First-principles data

At the r²SCAN level, N5Nb2Ta3 (Amm2) shows a density of states within about 0.4 eV of the Fermi level of 0.066 states/eV per atom.
At the r²SCAN level, the Sc_Ti defect (site 2 of 3) in Al2C4Nb3Ti3 (P3m1) (16.7% Sc) shows a lattice constant a of 3.122 Å, a lattice constant c of 18.95 Å, a mean distance from the doped site to its 3 nearest neighbours of 2.205 Å and a change in volume per atom of 1.841 %.
Measurements on Sb2SeTe2 (R-3m) find a band gap of 0.34 eV (296 K, optical transmission). According to HSEsol, Sb2SeTe2 (Cm) has a computed band gap of 0.3 eV.
According to PET-OMAD-S+D3(BJ) (machine-learned potential), SSeZr (P3m1) has a volume of 22 Å³/atom.
When NiS (nickel arsenide structure, P63/mmc) is measured, the ordered moment is 1.7 μB (for Ni, low-temperature antiferromagnetic phase). At the GGA-PBE level, NiS (R-3m) shows a density of states within about 0.4 eV of the Fermi level of 0.680 states/eV per atom and a largest spin moment on one atom of 0.410 μB.
At the r²SCAN level, a neutral Te-on-Sb antisite (site 2 of 2) in GeSb2SeTe3 (R3m) (28-atom cell) shows a density of states within about 0.4 eV of the Fermi level of 0.354 states/eV per atom.
At the PET-OMat-S (machine-learned potential) level, Ca3GeSi5 (R3) shows a formation energy of -0.4 eV/atom.
At the GGA-PBEsol level, the RuTa (11-20) surface (R-3m) (4.4 Å film) shows a computed band gap of 0.0 eV.
According to HSE06@PBE, the AgFSSr (100) surface (P4/nmm) (6.1 Å film) has an ionization potential of 4.4 eV.
According to LDA, the Sb_Se defect in MoSe2Te2W (P-6m2) (1 in 8) (remark: doubtful: it includes the strain energy of another functional's geometry) has a substitution energy of 1.6 eV.
At the CHGNet 0.3.0 (machine-learned potential) level, the CoNiPt (11-20) surface (P3m1) (5.2 Å film) shows a surface energy of 1.5 J/m2.
According to r²SCAN, O substituting for N (next to 3 Si and 1 Zn) in ZnSiN2 (R3m) (1 in 14) (remark: doubtful) has a net spin moment of the cell of 0.435 μB and a largest spin moment on one atom of 0.014 μB.
Experiment gives SiC (R3m) a band gap of 3.0 eV (15R, indirect). At the B3LYP level, 15R-SiC (R3m) shows a computed widest gap near the Fermi level of 3.619 eV and a computed gap between filled and empty levels of 3.619 eV.
According to PET-MAD-S 1.6 (machine-learned potential), Hf substituting for Ta in ZrTaC2 (R-3m) (1 in 7) has a substitution energy of -0.8 eV.
According to MACE-MPA-0 (machine-learned potential), the CoFeMnPt (110) surface (P4mm) (6.1 Å film) has a surface energy of 2.0 J/m2.
According to GGA-PBEsol, the orthorhombic perovskite O3RuSr (001) surface (5.5 Å film) has a surface energy of 1.1 J/m2.
According to MACE-MPA-0 (machine-learned potential), Ag4MgPb3Pt4 (Pmm2) has a formation energy of -0.1 eV/atom.
According to LDA, the O3SbTi (11-20) surface (R3m) (5.6 Å film) (remark: doubtful) has a work function of 3.5 eV.
In the lab, undoped O3W (phase not stated) shows a band gap of 2.7 eV (indirect, approximate). According to HSE06@PBE, the H_i^{×} defect in O3W (P4/nmm) (32-atom cell) has a computed widest gap near the Fermi level of 1.699 eV, a computed gap between filled and empty levels of 1.699 eV, a net spin moment of the cell of 1 μB and a largest spin moment on one atom of 0.261 μB.
At the r²SCAN level, the F_O defect (next to 2 Li and 1 Ta) in LiO3Ta (Cmcm) (16.7% F) (remark: doubtful) shows a net spin moment of the cell of 0.216 μB and a largest spin moment on one atom of 0.094 μB.
At the SevenNet-0 (machine-learned potential) level, Ge2MgN8Si2Sn3 (P1) shows a bulk modulus of 93 GPa.
Experimentally, GeSe (Pnma) has a smallest direct gap of 1.52 eV (nanostructure, 4 layers, diffuse reflectance). According to LDA, a sheet of α-GeSe (Pnma) (2 layers) has a computed smallest direct gap of 0.963 eV.
According to SevenNet-l3i5 (machine-learned potential), the O_i^{×} defect in La2O7Ti2 (Cmc21) (44-atom cell, from the pure elements) has a formation energy of 1.1 eV.
According to GGA-PBE, the S_Pb^{×} defect in rock salt PbS (32-atom cell) has a net spin moment of the cell of 2 μB and a largest spin moment on one atom of 0.427 μB.
According to GGA-PBEsol, the Al2CoRu (110) surface (P4/mmm) (10.3 Å film) has a work function of 4.9 eV.
According to vdW-DF-C09, AsBInP (P3m1) has a density of states within about 0.2 eV of the Fermi level of 0.062 states/eV per atom.
According to GGA-PBEsol, the 2H-CuO2Sc (11-20) surface (P63/mmc) (4.8 Å film) has an electron affinity of 2.2 eV.
According to r²SCAN, the PtSSi (001) surface (P213) (11.7 Å film) has a computed band gap of 0.7 eV.
At the GGA-PBE level, a (100)-cut slab of AgIn (about 7 Å thick (on the ordered crystal's own axes), with Al for the outermost In) shows a mean distance to the nearest neighbour of 2.857 Å, a height between the outermost atoms of 4.634 Å and a distance from a replaced site to the nearest atom of the rest of the film of 2.833 Å.
According to GGA-PBE, a neutral Cd vacancy (site 6 of 6) in Cd6TeS3Se2 (Cm) (36-atom cell) (remark: doubtful) has a net spin moment of the cell of 0.261 μB and a largest spin moment on one atom of 0.049 μB.
According to r²SCAN, the HMoV (010) surface (Cm) (7.9 Å film) (remark: doubtful: it includes the strain energy of another functional's geometry) has a surface energy of 2.7 J/m2.
According to MEAM (force field), the Mn (001) surface (P4132) (4.4 Å film) has a surface energy of 1.6 J/m2.